Calculations on In3GaS4Te2 (Cm) (at 4.5 GPa) with PBEsol yield a calculated bandgap of 0.00 eV.

Calculations on InAl4AsPSb3 (Cm) with HSE06 yield a calculated bandgap of 1.40 eV.

Calculations on TaMoO₅ (Pmma, No. 51) with PBEsol+DMFT yield a calculated bandgap of 0.00 eV.

With HSE06, we obtain for Ba₃Sc₂Cu₂O₅S₂ (I4/mmm, No. 139) (+1% biaxial strain in the (110) plane) a calculated bandgap of 2.99 eV. As measured, unstrained Ba3Sc2Cu2O5S2 (I4/mmm) has a band gap of 3.27 eV (powder, diffuse reflectance).

With HSE06, we obtain for PtHfMoS₆ (P3m1, No. 156) a calculated bandgap of 0.00 eV.

Calculations on thortveitite-type Sc2Ge2O7 (C2/m) (at 12 GPa) with HSE06 (remark: doubtful: two programs disagree under PBEsol) yield a calculated bandgap of 6.71 eV.

With r2SCAN+rVV10+SOC, we obtain for Au₇Ni₂ (P3̄1m, No. 162) a calculated bandgap of 0.00 eV.

With HSE12s, we obtain for Ag₂CrO₂ (P3̄m1, No. 164) (spins up-up-down) a calculated bandgap of 0.00 eV.

With r2SCAN+SOC, we obtain for RbRaF6 (P3) a calculated bandgap of 0.00 eV.

With evGW@r2SCAN, we obtain for HfSeTe (I212121) a calculated bandgap of 2.82 eV.

Calculations on EuI₂ (Pnma, No. 62) with PBEsol+U yield a calculated bandgap of 2.50 eV.

With r2SCAN+rVV10, we obtain for PbSnTe2 (P1) a calculated bandgap of 0.41 eV.

Calculations on Cu₄Mg₂SiGeS₈ (Amm2, No. 38) with PBEsol yield a calculated bandgap of 0.99 eV.

With HSE06, we obtain for ZnO2 (Pa-3) (+3% uniaxial strain along [111], other dimensions held) a calculated bandgap of 4.27 eV. Experimentally, ZnO2 (Pa-3) has a band gap of 4.6 eV (nanostructure, optical absorption).

With GW (G₀W₀@r2SCAN), we obtain for Na₂H₄InO₄Cl (P4/nmm, No. 129) a calculated bandgap of 6.34 eV.

With PBEsol, we obtain for VSn₂PtSe₈ (P3m1, No. 156) a calculated bandgap of 0.00 eV.

With HSE06+D3(BJ), we obtain for C₅H₃Cl₂HgI₂As (C2/c, No. 15) a calculated bandgap of 2.91 eV.

Calculations on Ta8Ru3Zn (P4/mmm) (at 12 GPa) with HSE06 yield a calculated bandgap of 0.00 eV.

Calculations on SrGa₂P₂ (P6₃/mmc, No. 194) with SCAN0 yield a calculated bandgap of 1.41 eV.

Calculations on MgIn₂Se₂Te₂ (C2, No. 5) (-1.2% biaxial strain in the (001) plane) with evGW0@r2SCAN yield a calculated bandgap of 2.28 eV.

With HSE12s+SOC, we obtain for CH₄N₂S (P2₁2₁2, No. 18) a calculated bandgap of 4.30 eV.

Calculations on Pd₄In₃ (R3̄, No. 148) (+1.5% uniaxial strain along [1-100]) with r²SCAN yield a calculated bandgap of 0.00 eV.

Calculations on MnH₂ (I4/mmm, No. 139) (at 10 GPa) with PBEsol (remark: not the ground state) yield a calculated bandgap of 0.00 eV.

With r2SCAN+rVV10, we obtain for Ca₃ZnO (Pm3̄m, No. 221) a calculated bandgap of 0.00 eV.